{"formula": "M-type LuTaO4", "case": "+1% biaxial strain in the (001) plane, other dimensions held", "xc": "HSE06", "conduction-band effective mass [m_0]": 1.39}
{"formula": "C11b HfPd2", "xc": "r2SCAN+SOC", "theoretical bandgap energy [eV]": 0.00}
{"formula": "RhCo2Ni", "sg": "Pmm2", "case": "+1.5% biaxial strain in the (001) plane", "xc": "r2SCAN", "theoretical bandgap energy [eV]": 0.00}
{"formula": "Ag2CdSiSSe3", "sg": "Cm", "xc": "PBEsol", "lattice parameter a [Å]": 8.062, "unit cell dimension b [Å]": 8.164, "lattice constant c [Å]": 7.076, "ρ [g/cm^3]": 5.392, "mean nearest-neighbor separation [Å]": 2.341, "cell angle beta (conventional cell) [°]": 124.2}
{"formula": "Lu4NO3", "sg": "Pm-3m", "xc": "GAM", "B_0 [GPa]": 124}
{"formula": "ordered Mg0.5Hg0.5Se", "sg": "C2/c", "xc": "MACE-MPA-0+D3(BJ) (machine-learned potential)", "volume [Å³/atom]": 24.5}
{"formula": "Mg4CdHgS6", "sg": "P2/m", "xc": "optB88-vdW", "E_f [eV/atom]": -1.33}
{"formula": "Fe4Rh", "sg": "I4/m", "xc": "PET-OMat-S (machine-learned potential)", "remark": "without LO-TO splitting", "highest-frequency Γ mode without LO–TO splitting [cm^-1]": 283}
{"formula": "CsRbPdSe2", "sg": "C2/m", "case": "C2/m order with 36% unlike pairs", "xc": "PET-OMat-S (machine-learned potential)", "relative energy vs. the C2/m ordering with 71% heteroatomic pairs [meV/atom]": -3.063}
{"formula": "CuSnO2", "sg": "C2/m", "xc": "HSE12", "highest spin moment of any atom [μB]": 0.742}
{"formula": "NaYbF3", "sg": "Pm-3m", "xc": "HSE06+BSE", "median energy of optical excitations [eV]": 10.94}
{"formula": "CmS2", "sg": "P21/m", "case": "+1.6% uniaxial strain along [001]", "xc": "PBEsol+D4", "volume [Å³/atom]": 19.1}
{"formula": "Li3MoO3F3", "sg": "R3", "xc": "PET-OMAD-S (machine-learned potential)", "volume [Å³/atom]": 10.2}
{"formula": "La6GdSe8", "sg": "Fm-3m", "case": "-2.4% biaxial strain in the (001) plane", "xc": "PBEsol", "electronic density of states near the Fermi level (within about 0.4 eV) [states/eV per atom]": 0.782, "electron spin polarization in an energy window around E_F [%]": -38.64, "highest spin moment of any atom [μB]": 6.884, "E(ε) − E(0) [meV/atom]": 19.50, "average in-plane stress (tensile positive) [GPa]": -4.859}
{"formula": "K2TaNbO6", "sg": "Cm", "case": "+2% uniaxial strain along [001], other dimensions held", "xc": "optB88-vdW", "conduction-band effective mass [m_0]": 0.66}
{"formula": "CrCu2ZnN", "sg": "P4/mmm", "case": "-1.5% biaxial strain in the (001) plane", "xc": "LDA", "magnetization M [μB/atom]": 0.19}
{"formula": "Ti2N2S", "sg": "P-3m1", "xc": "MACE-MPA-0 (machine-learned potential)", "shear modulus (VRH average) [GPa]": 52.96, "polycrystalline Young's modulus (Hill) [GPa]": 141.1, "elastic constant C11 [GPa]": 226.9, "elastic constant C12 [GPa]": 116.9, "elastic constant C13 [GPa]": 91.45, "elastic constant C33 [GPa]": 211.3}
{"formula": "HfTi2SnS8", "sg": "P3m1", "case": "at 2 GPa", "xc": "rVV10", "volume [Å³/atom]": 20.7}
{"formula": "cubic NbC", "xc": "optB88-vdW", "theoretical bandgap energy [eV]": 0.00, "experimental value": "band gap 0 eV (NaCl type, a metal, no gap)"}
{"formula": "Cu4Cd2HfSnS8", "sg": "Amm2", "case": "+1.6% uniaxial strain along [100]", "xc": "PBEsol", "E(ε) − E(0) [meV/atom]": 1.069, "applied uniaxial stress (σ > 0 for tension) [GPa]": 1.118}
{"formula": "Bi2O2Se", "sg": "I4/mmm", "case": "+1.5% uniaxial strain along [100]", "xc": "r2SCAN", "volume [Å³/atom]": 18.7, "experimental value": "unstrained Bi2O2Se (I4/mmm): volume 18.49 Å³/atom (diffraction)"}
{"formula": "Ag4SiCS6", "sg": "Pm", "xc": "PBEsol", "median energy of optical excitations [eV]": 4.066}
{"formula": "NbRuCoGa", "sg": "F-43m", "xc": "PET-OMat-S (machine-learned potential)", "B_0 [GPa]": 199}
{"formula": "Cd3GeO", "sg": "Pm-3m", "case": "on the lattice of Ca3GeO", "xc": "PBEsol", "electronic density of states near the Fermi level (within about 0.2 eV) [states/eV per atom]": 0.399}